First-principles data

TaMoIrPt (Pmmm) / HSE / N(E) within ~0.2 eV of E_F 0.332 states/eV per atom / average v_F 8.323 10⁵ m/s
Cd1 H6 Na1 Sc1 (P-6) / HSE / volume per atom 10.0 Å3/atom
Hf2 Mn1 Ru1 (Fm-3m), in the Ta2MnRu lattice / HSE12 / N(E) within ~0.2 eV of E_F 0.313 states/eV per atom / largest on-site spin moment 0.067 μB
Al1 Zn1 Zr1 (I4mm) / GGA-PBEsol / B_0 104 GPa
ordered CsAuSe0.5Te0.25S0.25 (Imm2) / HISS / theoretical band gap E_g 2.83 eV
Cd1 Pb1 Sn2 Te4 (P2/m), under uniaxial strain of -1.6% in the [001] direction / r²SCAN / a-axis lattice constant 7.786 Å / lattice parameter b 4.512 Å / length of lattice vector c 7.663 Å / mass density 6.986 g/cm^3 / average nearest-neighbor distance ⟨d_NN⟩ 3.131 Å / shortest Te nearest-neighbour distance 3.092 Å
La2 Lu1 N1 Sn1 (P4/mmm) / vdW-DF / formation energy from the elements -1.02 eV/atom
Sc3GaSe4Te2 (C2) / GGA-PBEsol / formation energy from the elements -1.17 eV/atom
GaAl4As3N2 (R3m) / GGA-PBEsol / wavenumber of the lowest-lying optical phonon at the Brillouin zone centre (negative if imaginary) 48.36 1/cm
C4 Cd3 N8 Sr1 (R-3m) / mBJ / electron band mass 0.71 m_e
Co4 Rh1 (I4/m), (001) in-plane biaxial strain of -1% / WC / magnetic moment per atom 1.52 μ_B/atom
titanium(IV) sulfide (TiS2) (C2/m) / PET-OMAD-S (machine-learned potential) / volume per atom 18.2 Å3/atom [expt.: TiS2 (P-3m1): volume 18.96 Å³/atom (diffraction)]
ordered Sn0.5Ge0.25Si0.25 (C2), under uniaxial strain of -1.2% in the [100] direction / HSE / theoretical band gap E_g 0.48 eV
indium(III) antimonide (InSb) (I41/amd) / SOGGA / N(E) within ~0.2 eV of E_F 0.503 states/eV per atom
NbRhAl2 (P4/mmm) / GGA-PBEsol / ρλ perpendicular to the c-axis 12.18 10⁻¹⁶ Ω m² / ρλ product along [001] 17.36 10⁻¹⁶ Ω m² / Voigt-Reuss-Hill Poisson ratio ν_VRH 0.286 / speed of sound (longitudinal, polycrystalline) 6.464 km s⁻¹ / polycrystalline transverse sound velocity 3.536 km s⁻¹ / Θ_D (elastic) 478.9 K
Hf2 P2 Se1 (P-3m1) / AM05 / wavenumber of the lowest-lying optical phonon at the Brillouin zone centre (negative if imaginary) 61.61 1/cm
Al3 Ga1 Gd1 (Fmm2) / GGA-PBEsol / N(E) within ~0.4 eV of E_F 0.772 states/eV per atom / spin polarization P close to the Fermi level -42.59 % / frequency of the highest optical mode at Γ in the computed cell 391.7 1/cm / largest on-site spin moment 6.947 μB
copper indium diselenide (CuInSe2) (P3m1) / GGA-PBEsol / arithmetic mean of the Voigt and Reuss shear moduli 18.71 GPa / VRH Young's modulus 50.81 GPa / c11 88.98 GPa / c12 51.11 GPa / c13 36.16 GPa / c33 111.1 GPa [expt.: CuInSe2 (I-42d): shear modulus 21.81 GPa (polycrystal, 295 K, from pulse-echo speeds of sound), Young's modulus 58.94 GPa (polycrystal, 295 K, from pulse-echo speeds of sound)]
Al1 B4 Cd1 (P6/mmm) / GGA-PBEsol / formation energy from the elements 0.18 eV/atom
ordered Cs1.25K0.75S0.5Se0.5 (Cm) / GGA-PBEsol / volume per atom 41.6 Å3/atom
Cd2 In1 K1 Se1 Te3 (Cm) / GGA-PBEsol / electron band mass 0.10 m_e
CuAgZn2 (Fm-3m) / HISS (remark: without LO-TO splitting) / maximum zone-center phonon frequency (no LO-TO splitting) 175 1/cm
Li2 O6 Os1 Sr1 (Fm-3m) / r²SCAN (remark: doubtful) / harmonic mean of the directional hole effective masses 2.855 m_e
FeAsO4 (I41md) / MS-B86bl / magnetic moment per atom 0.50 μ_B/atom